Simulation summary

tantalum hafnium silicide (TaHfSi) (space group P3_212); PET-OMat-S (machine-learned potential) (remark: without LO-TO splitting); highest zone-center phonon frequency: 292 cm-1
CaCd2As2 (space group P-3m1), -1% biaxial strain in the (0001) plane; GGA-PBE (remark: without LO-TO splitting); highest zone-center phonon frequency: 181 cm-1
tetragonal lanthanum dicarbide (space group I4/mmm), uniaxial [001] strain of +1.6%, laterally clamped; WC (remark: without LO-TO splitting); highest zone-center phonon frequency: 1616 cm-1
GeSi7 (space group Amm2); PET-OMAD-S (machine-learned potential) (remark: without LO-TO splitting); highest zone-center phonon frequency: 497 cm-1
fluorite magnesium fluoride; SevenNet-0 (machine-learned potential) (remark: without LO-TO splitting); highest zone-center phonon frequency: 338 cm-1; vs experiment: MgF2 (rutile, P42/mnm): highest zone-centre phonon 511.2 cm⁻¹ (single crystal, 300 K, Raman spectroscopy)
scheelite-type potassium pertechnetate (space group I4_1/a), at 9 GPa; MACE-MPA-0 (machine-learned potential) (remark: without LO-TO splitting); highest zone-center phonon frequency: 930 cm-1
In4AlPAs4 (space group Cm); PET-OMAD-S (machine-learned potential) (remark: without LO-TO splitting); highest zone-center phonon frequency: 367 cm-1
Zr3Si3N8 (space group Pm); MACE-MPA-0 (machine-learned potential) (remark: without LO-TO splitting); highest zone-center phonon frequency: 757 cm-1
intermetallic Lu2AgTl (space group Fm-3m); rev-vdW-DF2 (remark: doubtful: the pseudopotential, basis or grid may have caused an error; without LO-TO splitting); highest zone-center phonon frequency: 101 cm-1
intermetallic NbMo (space group Cmmm); GGA-PBE (remark: without LO-TO splitting); highest zone-center phonon frequency: 240 cm-1
w-BN (space group P63mc), -2% biaxial strain in the (11-20) plane; GGA-PBEsol (remark: without LO-TO splitting); highest zone-center phonon frequency: 1148 cm-1; vs experiment: unstrained BN (hexagonal, AA' stacking, P63/mmc): highest zone-centre phonon 1366 cm⁻¹ (Raman spectroscopy)
TaNi2 (space group I4/mmm); EAM (force field) (remark: doubtful: it relaxed to a cell whose proportions differ from the given one's by over 8%; without LO-TO splitting); highest zone-center phonon frequency: 245 cm-1
CsCl-type ruthenium aluminide, at 12 GPa; r²SCAN (remark: without LO-TO splitting); highest zone-center phonon frequency: 356 cm-1
SiGe (space group I-4m2), ε_[110] = +3%, uniaxial; r²SCAN (remark: without LO-TO splitting); highest zone-center phonon frequency: 470 cm-1; vs experiment: Si0.5Ge0.5 (diamond-type random alloy, Fd-3m): highest zone-centre phonon 490 cm⁻¹ (film, 300 K, Raman scattering)
GaAlAsSb (space group P3m1), -1.6% uniaxial strain along [0001]; PET-OMAD-S (machine-learned potential) (remark: without LO-TO splitting); highest zone-center phonon frequency: 321 cm-1
rock-salt scandium nitride; r2SCAN+SOC (remark: without LO-TO splitting); highest zone-center phonon frequency: 301 cm-1; vs experiment: ScN (Fm-3m): highest zone-centre phonon 340.7 cm⁻¹ (film, spectroscopic ellipsometry)